NbCuAuZn (space group P4mm, no. 99) by r2SCAN -> shear modulus 44.3 GPa, Young's modulus 121 GPa, Poisson ratio 0.37, density 11.6 g/cm³, hydrostatic bulk modulus 158 GPa, universal anisotropy index 2.5
perovskite FeTiO3 (space group Pnma, no. 62) by r2SCAN+U -> shear modulus 96.4 GPa, Young's modulus 252 GPa, Poisson ratio 0.31, density 4.97 g/cm³, hydrostatic bulk modulus 216 GPa, universal anisotropy index 0.32 [measured: FeTiO3 (ilmenite, R-3): density = 4.79 g/cm³ (given as relative density); FeTiO3 (R-3): bulk modulus = 177 GPa (high-pressure X-ray diffraction)]